Simulation summary

[PBEsol] Mg2VO3 (C2/m): ΔE_f = -2.4 eV atom⁻¹
[SevenNet-l3i5 (machine-learned potential)] Ag3CuRu2 (Amm2): ΔE_f = 0.5 eV atom⁻¹
[HSE06] La2Bi2In2O (I4/mmm): ΔE_f = -0.7 eV atom⁻¹
[r2SCAN] Ru4IrCoSi2 (P-4m2) (remark: doubtful): ΔE_f = 0.0 eV atom⁻¹
[HSE06] U3O8 (Cmmm), started as Cmmm (remark: doubtful: it includes the strain energy of another functional's geometry): ΔE_f = -3.4 eV atom⁻¹ [lab value: U3O8 (α, Amm2): formation enthalpy -854.1 kcal/mol, or -3.367 eV/atom (298 K, combustion calorimetry)]
[PET-OMat-S (machine-learned potential)] SnSeTe (P1) (remark: doubtful: it includes the strain energy of another functional's geometry): ΔE_f = -0.2 eV atom⁻¹
[LDA] PbCdSnTe3 (P3m1) (remark: doubtful: it includes the strain energy of another functional's geometry): ΔE_f = -0.3 eV atom⁻¹
[PET-OMat-S (machine-learned potential)] Ta2CrCo (P4/mmm): ΔE_f = -0.1 eV atom⁻¹
[OFR2] MgRh2Zn3Si2 (P3m1) (remark: doubtful: it includes the strain energy of another functional's geometry): ΔE_f = -0.5 eV atom⁻¹
[r²SCAN-L] Be2STe (Pmc21): ΔE_f = -0.7 eV atom⁻¹
[SevenNet-0 (machine-learned potential)] Li2SrNb2O7 (I4/mmm): ΔE_f = -2.6 eV atom⁻¹
[PBEsol] Mg3SnPb2As3Sb3 (Cm): ΔE_f = -0.1 eV atom⁻¹
[HSE06] Mo4TiSTe9 (Cm) (remark: doubtful: it includes the strain energy of another functional's geometry): ΔE_f = -0.4 eV atom⁻¹
[WC] PbHgTe2 (C2/m): ΔE_f = -0.2 eV atom⁻¹
[PBEsol] PbCd3SeTe3 (R3m): ΔE_f = -0.3 eV atom⁻¹
[LDA] AlB3N3As (Pm) (remark: doubtful: it includes the strain energy of another functional's geometry): ΔE_f = -0.7 eV atom⁻¹
[rev-vdW-DF2] InSb4S7 (P-3m1): ΔE_f = -0.4 eV atom⁻¹
[SOGGA] CoIrAl (F-43m): ΔE_f = 0.0 eV atom⁻¹
[r2SCAN] InAlAsSb (P4/mmm): ΔE_f = 0.0 eV atom⁻¹
[r2SCAN] TiWCo5Pt (Pmm2): ΔE_f = -0.1 eV atom⁻¹
[TM] LiTiPt2 (P4/mmm): ΔE_f = -0.7 eV atom⁻¹
[PBEsol] Sr2BaAsPO8 (R3m): ΔE_f = -2.6 eV atom⁻¹
[LAK] Ti4NiGaN2 (P-6m2) (remark: doubtful: it includes the strain energy of another functional's geometry): ΔE_f = -1.1 eV atom⁻¹
[r²SCAN+D3(BJ)-ATM] K3Tl2AuO2Te (P-4m2): ΔE_f = -0.9 eV atom⁻¹
[PBEsol] SnHg3Se2Te2 (Cmm2): ΔE_f = -0.1 eV atom⁻¹
[r²SCAN+rVV10] NaLi2WF6 (R-3) (remark: doubtful: it includes the strain energy of another functional's geometry): ΔE_f = -2.6 eV atom⁻¹
[LDA] MnCu14Ge (P4/mmm) (remark: doubtful: it includes the strain energy of another functional's geometry): ΔE_f = 0.1 eV atom⁻¹
[LDA] Ru2CoPtNi2 (P4mm): ΔE_f = 0.1 eV atom⁻¹
[vdW-DF2] LaPt4CuGa2 (R-3m): ΔE_f = -0.7 eV atom⁻¹
[MACE-MPA-0 (machine-learned potential)] SrPbHf2O6 (Imm2): ΔE_f = -3.1 eV atom⁻¹
[AM05] stumpflite (PtSb): ΔE_f = -0.4 eV atom⁻¹ [lab value: formation enthalpy -105 kJ/mol (298.15 K, direct synthesis calorimetry)]
[PET-MAD-S 1.6 (machine-learned potential)] Na2Te5 (C2/m): ΔE_f = -0.5 eV atom⁻¹